Calculated properties

r2SCAN meta-GGA predicts that Fe2CoNiB4 (Amm2, no. 38) has a calculated energy band gap of 0.00 eV.

r2SCAN meta-GGA predicts that Mn3Pt7 (C2/m, no. 12) (-3% strain along [010], no Poisson relaxation) has a nearest-neighbor distance averaged over all atoms of 2.691 angstrom, a minimum distance from Pt to its nearest neighbors of 2.671 angstrom and a distance from Pt to its farthest first-shell neighbor of 2.816 angstrom.

MACE-MPA-0 (machine-learned potential) gives TiVMoN3 (P3m1) (remark: without LO-TO splitting) a highest Γ-point phonon frequency of 482 1/cm.

GGA-PBEsol predicts that Zr4NiIn (P4/mcc) (at 6 GPa) has a reflectivity at 589 nm of 57.72 %, a k at 589 nm of 3.361, a refractive index at 193 nm of 1.586 and a k at 193 nm of 2.000.

r2SCAN+D3(BJ) gives C2H12Ga2N2 (P21/c) (at 2 GPa) (remark: doubtful) a CBM effective mass of 1.44 m_0.

rMGGAC gives NiWSe4 (P2/c) (remark: doubtful: the run may have ended in a false, metastable or unconverged electronic or spin state) a DOS within ~0.4 eV of EF of 0.621 states/eV per atom.

HSE06 hybrid DFT gives CaFeCoC2 (I-4m2, no. 119) a wavenumber of the lowest-lying optical phonon at the Brillouin zone centre (negative if imaginary) of 128.0 1/cm.

r2SCAN meta-GGA predicts that Cd2MgZn3S6 (Pm, no. 6) has a lattice constant a of 6.842 angstrom, a b-axis length of 3.945 angstrom, a unit cell dimension c of 10.02 angstrom, a mass density of 4.020 g/cc, a nearest-neighbor distance averaged over all atoms of 2.384 angstrom and a cell angle beta (conventional cell) of 103.1 degrees.

r2SCAN meta-GGA gives Cd2Ge3O8 (C2/m, no. 12) (-2.4% [100] uniaxial strain) a distance from O to its farthest first-shell neighbor of 2.010 angstrom and an average transverse strain of 0.716 %.

HISS gives uranium nitride chloride (P4/nmm, no. 129) (+1% [001] uniaxial strain) a highest spin moment of any atom of 1.591 Bohr magnetons.

r2SCAN meta-GGA predicts that HoFe3B2 (P6/mmm, no. 191) (remark: doubtful: a reported test of magnetic order or of stability may not show what is said of it) has a net magnetization of 1.45 μB per atom.

SevenNet-l3i5 (machine-learned potential) gives Ti3Ru4 (I4/mmm, no. 139) a V/N of 14.7 Å3/atom.

PET-OMat-S (machine-learned potential) predicts that Gd4GeAsSe2 (P2/m, no. 10) has a V/N of 25.8 Å3/atom.

HSE06 hybrid DFT gives scheelite-type yttrium orthovanadate (-3% [001] uniaxial strain) an average transverse strain of 0.850 %.

mBJ predicts that Cu2BiAlSe4 (I-42m, no. 121) (fixed Cu2TlAlSe4 cell) has a calculated lowest direct band-gap energy E_dir of 0.975 eV.

GGA-PBEsol predicts that Ag3TeSe3Br (R3m, no. 160) has a second-order elastic constant C33 of 46.38 GPa, a second-order elastic constant C44 of 2.00 GPa, a polycrystalline Poisson's ratio ν (Hill average) of 0.444, a speed of sound (longitudinal, polycrystalline) of 2.765 km/s, a polycrystalline transverse sound velocity of 0.877 km/s and a θD^el of 98.72 K.

HSE06+D3(BJ) gives H4Hg2P2BrCl (Pmm2, no. 25) (remark: doubtful: it includes the strain energy of another functional's geometry) an E_f of -0.28 eV per atom.

HSE06 hybrid DFT gives Ag6CdAl (P4/mmm, no. 123) an E_f of -0.06 eV per atom.

PBEsol+DMFT gives FeCuSi (Cmcm, no. 63) a largest persistent d-electron local moment in the paramagnet of 0.821 Bohr magnetons, a maximum short-time (τ = 0) d-shell moment of 1.875 Bohr magnetons and a m*/m_band of 2.139.

WC gives cuprous phosphide (Pm-3m, no. 221) a V/N of 20.4 Å3/atom. Experiment gives Cu3P (P63cm) a volume of 12.48 Å³/atom (diffraction).

HSE06 hybrid DFT predicts that In4Ga3AlP8 (P-4m2, no. 115) (remark: doubtful) has a k at 589 nm of 0.001 and a refractive index at 193 nm of 1.832.

r2SCAN+SOC predicts that Ti2ZrSe2Te4 (P3m1) (+1.6% biaxial strain in the (0001) plane) has a DOS within ~0.2 eV of EF of 0.553 states/eV per atom.

BLYP predicts that MoWB (P4/mbm, no. 127) has a DOS within ~0.4 eV of EF of 0.631 states/eV per atom.

r2SCAN meta-GGA predicts that Fe7Ni (Pmmm, no. 47) (-0.75% equibiaxial strain in (001)) has a DOS within ~0.2 eV of EF of 0.538 states/eV per atom, a spin polarisation in the vicinity of the Fermi level of -50.70 %, a highest spin moment of any atom of 2.999 Bohr magnetons, a strain energy per atom of 1.346 meV per atom and a mean in-plane stress (negative in compression) of -2.561 GPa.